Computed values

| Formula | Symmetry | System | Method | Remark | Result | observed |
|---|---|---|---|---|---|---|
| B6Gd | No. 221 | - | RPBE | - | cell volume per atom 10.2 Å³/atom | volume 9.93 Å³/atom (diffraction) |
| Ag2NbP2S8 | No. 62 | - | r2SCAN+D3 | - | ΔH_f -0.49 eV/atom | - |
| rock-salt TaC | Fm-3m | - | revPBE+D3 | - | C33 805 GPa; C44 186 GPa; C66 186 GPa | C44 190 GPa (B1, single crystal, neutron data) |
| HoVO4 | I41/amd | - | revPBE+D3 | - | cell volume per atom 13.2 Å³/atom | volume 13.30 Å³/atom (diffraction) |
| wakefieldite (CeO4V) | - | - | r2SCAN+rVV10 | - | C33 290 GPa; C44 39.2 GPa; C66 6.7 GPa | - |
| CCr2Ge MAX phase | No. 194 | - | optB86b-vdW | - | C33 345 GPa; C44 103 GPa; C66 79.4 GPa | - |
| scheelite CaO4W | - | - | vdW-DF3-opt2 | - | C33 131 GPa; C44 32.4 GPa; C66 38.6 GPa | C33 127 GPa (tetragonal, single crystal, 298 K), C44 33.61 GPa (300 K, ultrasound velocities), C66 44.9 GPa (single crystal, 293 K) |
| CeOs4P12 | Im-3 | - | r2SCAN+D4 | - | bulk modulus 193 GPa | bulk modulus 150 GPa (filled skutterudite, LaFe4P12 type, x-ray diffraction) |
| Cd3Cs2Te4 | No. 72 | r2SCAN+rVV10 optimized structure | DD-r2SCANH with spin-orbit coupling | - | calculated band-gap energy 2.84 eV | band gap 2.45 eV (direct) |
| zircon-type HoO4P | - | - | revPBE | without LO-TO splitting | highest optical phonon frequency at Γ 999 cm-1 | highest zone-centre phonon 1055 cm⁻¹ (295 K, micro-Raman) |
| Ge3Ta5 | No. 140 | - | r2SCAN+rVV10 | - | unit-cell parameter a 6.611 Å; lattice constant c 11.988 Å | a = 6.599, c = 12.01 Å (α) |
| 6H-Ba3O9Sb2Zn | - | - | HSEsol | - | electronic contribution to the dielectric constant 3.79 | - |
| B1 AgF | - | - | HSE06+D3 | - | ΔH_f -0.97 eV/atom | formation enthalpy -206 kJ/mol (cubic, 298 K) |
| cristobalite-like BO4P | - | geometry: r2SCAN | HSE06 | on the structure from r²SCAN | electronic contribution to the dielectric constant 2.49 | electronic permittivity 2.7 (tetragonal I-4, single crystal, in the basal plane, 300 K, FTIR reflectivity) |
| CoCO3 | R-3c | - | vdW-DF2 | - | ΔH_f -1.30 eV/atom | formation enthalpy -713 kJ/mol (298 K) |
| TlGaTe2 | I4/mcm | - | MS2 | - | calculated smallest valence-to-conduction band separation at the same k-point 0.49 eV | - |